Simulation summary

At the PBEsol level, trigonal La2U2O9 (No. 164) shows a net moment of 0.00 μB per atom.
At the PBE level, Zr3Si2OS3 (P4/nmm) shows a bulk modulus of 136 GPa.
At the r²SCAN level, cubic Ca2NiH6 (No. 225) shows a largest atomic moment of 0.94 μB, a magnetisation of 0.00 T, a size of the spin polarisation at Fermi level of 0.0 % and a lead of parallel spins over the best other order of -170 meV per magnetic atom.
According to r²SCAN, orthorhombic Rb2PdSb2 (No. 63) has a density of 4.78 g/cm³, an energy above competing phases of -44 meV/atom and a cohesive energy of 2.73 eV/atom.
According to r²SCAN, cubic NaMn3N4 (No. 221) has a density of 5.44 g/cm³, a cohesive energy of 3.86 eV/atom and a states at Fermi level of 0.385 per eV per atom.
According to r²SCAN, hexagonal V2InC (No. 194) has an energy of formation of -0.44 eV per atom.
At the PBE level, ScBO3 (R-3c) shows an energy of formation of -2.17 eV per atom.
According to r2SCAN+rVV10, NaCaFe4P4 (P4/mmm) (no spin) has a density of 4.93 g/cm³, a cohesive energy of 4.29 eV/atom and a states at Fermi level of 0.51 per eV per atom.
At the HSE06 level, CsCuZrSe3 (Cmcm) shows a calculated band gap of 1.01 eV.
At the r2SCAN+rVV10 level, Pb(OH)Cl (C2/m) shows a density of 6.25 g/cm³, an energy above competing phases of -36 meV/atom and a cohesive energy of 3.73 eV/atom. When Pb(OH)Cl (C2/m) is measured, the density is 6.05 g/cm³ (paralaurionite, single crystal, 288 K, specific gravity).
At the linear response in PBEsol level, tetragonal SrPtGeSb2 (No. 107) shows an electron-phonon coupling λ of 0.63.
According to r²SCAN, monoclinic Li5Ta3S10 (No. 12) has a net moment of 0.00 μB per atom.
At the LDA level, rhombohedral NaLuS2 (sodium lutetium sulfide) (No. 166) (compare: mixture) shows a volume in LDA of 20.26 Å³ per atom and a formation energy in LDA of -1.897 eV per atom. As measured, NaLuS2 (R-3m) has a volume of 21.69 Å³/atom (300 K, diffraction).
According to r²SCAN, NbO2I (Pnma) has an electronic permittivity by r2SCAN of 5.87.
According to r²SCAN, MgWO4 (Imma) has a density of 5.83 g/cm³ and a cohesive energy of 6.03 eV/atom. Experiment gives MgWO4 (P2/c) a density of 6.89 g/cm³.
According to r²SCAN, EuAuGa3 (I4mm) has a volume of 20.4 Å³ per atom.